Computed values

rutile ZnF₂
functional: AFQMC on cohesion (with the RPA's size correction)
AFQMC cohesive energy: 3.648 eV per atom
correlation fraction of the cohesive energy (E_coh^corr/E_coh): 27 %
expt.: cohesive energy = 3.63 eV per atom (heats of formation)

Li2Ga7 (Cm)
functional: r2SCAN
ΔHf: -0.23 eV per atom

YNi₂Si₂ (I4/mmm, No. 139)
functional: r2SCAN
modulus of rigidity (G): 79 GPa
Young's modulus E: 200 GPa

G-phase Ta₆Co₁₆Si₇
functional: r2SCAN
modulus of rigidity (G): 141 GPa
Young's modulus E: 356 GPa

Al₂SiTe (P-3m1, No. 164)
functional: r2SCAN
crystallographic density Dx: 3.26 g/cm3
decomposition energy (negative if stable): 53 meV per atom
cohesive energy Ec: 3.71 eV per atom

CaPd₃O₄(211) surface (Pm-3n, No. 223)
functional: r2SCAN
work function Φ: 4.87 eV

AgGaTe2 (I-42d)
functional: r²SCAN+rVV10
modulus of rigidity (G): 17 GPa
Young's modulus E: 47 GPa

MnZnGa (P63/mmc), (10-12) surface
functional: r2SCAN
work function Φ: 4.39 eV

CaCo₂Ge₂ (I4/mmm, No. 139)
functional: the RPA on formation and cohesion (on r²SCAN's orbitals)
E_coh (RPA): 3.96 eV per atom

Rb₃YF₆ (I4/mmm, No. 139)
functional: r2SCAN
magnetic moment: 0.00 μB per atom

BaHgS₂(110) surface (Pmc2₁, No. 26)
functional: r²SCAN+rVV10
specific surface energy: 0.63 J m⁻²

Ti₄CrGe₃ (P-31m, No. 162)
functional: r2SCAN
atomic volume: 15.3 Å³/atom

CaYNi (Cmcm, No. 63)
functional: r2SCAN
atomic volume: 27.2 Å³/atom

LiAg4F5 (I4)
functional: r2SCAN
modulus of rigidity (G): 16 GPa
Young's modulus E: 43 GPa

ScHf₅N₆(131) surface (C2/m, No. 12)
functional: r2SCAN
work function Φ: 1.98 eV

Gd₃Ni₈Sn₄(0001) surface (P6₃mc, No. 186)
functional: r2SCAN
specific surface energy: 1.42 J m⁻²

BiV₂O₆ (P-1, No. 2)
functional: r²SCAN+U
ΔHf: -2.12 eV per atom

CdSnSb2 (I-42d)
functional: r²SCAN+rVV10
ΔHf: -0.05 eV per atom

Cd₂PtO₄ (Pbam, No. 55)
functional: r2SCAN
ΔHf: -1.06 eV per atom

CoTeO₄ (P2₁/c, No. 14)
functional: a learned potential, quasi-harmonic to first order, on a structure that the potential relaxed and DFT didn't
direction-averaged linear CTE at room temperature (MLIP): 5.8 ppm/K
MLIP-predicted mean CLTE, 300 K to 1000 K: 7.3 ppm/K
average Grüneisen parameter at room temperature from a machine-learning potential: 1.03
thermal pressure coefficient at room temperature from a machine-learning potential: 2.82 MPa/K
expt.: linear thermal expansion coefficient = 6.729 10⁻⁶/K (along c, 298 K, synchrotron powder diffraction)

CdAlSbS (Pca21), (010) surface
functional: r²SCAN+rVV10
specific surface energy: 0.40 J m⁻²

Y₁₂Al₃O₅ (Ia-3d, No. 230)
functional: r2SCAN
crystallographic density Dx: 4.49 g/cm3
decomposition energy (negative if stable): 115 meV per atom
cohesive energy Ec: 5.37 eV per atom
electronic density of states at the Fermi level N(EF): 0.42 per eV per atom

Zn₂VO₄ (Imma, No. 74)
functional: r²SCAN+U
atomic volume: 10.6 Å³/atom

Ag₂HgGeSe₂S₂ (C2, No. 5)
functional: HSE06
calculated minimum direct band gap: 0.93 eV
calculated E_gap with SO coupling: 0.89 eV

Na₂SnAs₂S₆ (P-3, No. 147)
functional: r²SCAN+rVV10
bulk modulus K: 38 GPa

TaIrBe (Pnma, No. 62)
functional: r2SCAN
crystallographic density Dx: 15.87 g/cm3
decomposition energy (negative if stable): 58 meV per atom
cohesive energy Ec: 6.92 eV per atom
electronic density of states at the Fermi level N(EF): 0.45 per eV per atom

Fe₁₃Co₃ (P4/mmm, No. 123)
functional: r2SCAN
crystallographic density Dx: 8.15 g/cm3
decomposition energy (negative if stable): 7 meV per atom
cohesive energy Ec: 4.77 eV per atom
electronic density of states at the Fermi level N(EF): 0.45 per eV per atom

Nb₄GaC₃ (P6₃/mmc, No. 194)
functional: r²SCAN+DMFT at 600 K with a fixed double counting, paramagnetic
DMFT gap in the paramagnetic phase: 0.0 eV
DMFT mass renormalization: 1.06
Sommerfeld parameter γ per f.u. in dynamical mean-field theory (DMFT): 5.6 mJ/(mol K²)
instantaneous on-site magnetic moment m_inst (DMFT): 1.677 μB
DMFT local moment m_loc on long timescales: 0.05 μB

MgBeS₂ (I-42d, No. 122)
functional: r2SCAN
atomic volume: 18.1 Å³/atom

Zr₅AgBi₃ (P6₃/mcm, No. 193)
functional: r2SCAN
crystallographic density Dx: 9.73 g/cm3
decomposition energy (negative if stable): -38 meV per atom
cohesive energy Ec: 4.66 eV per atom
electronic density of states at the Fermi level N(EF): 0.46 per eV per atom

W₂MnB₂ (P4/mbm, No. 127)
functional: r²SCAN+rVV10
magnetic moment: 0.00 μB per atom

Mo₂Mn₃Si (P6₃/mmc, No. 194)
functional: r2SCAN
magnetic moment: 0.00 μB per atom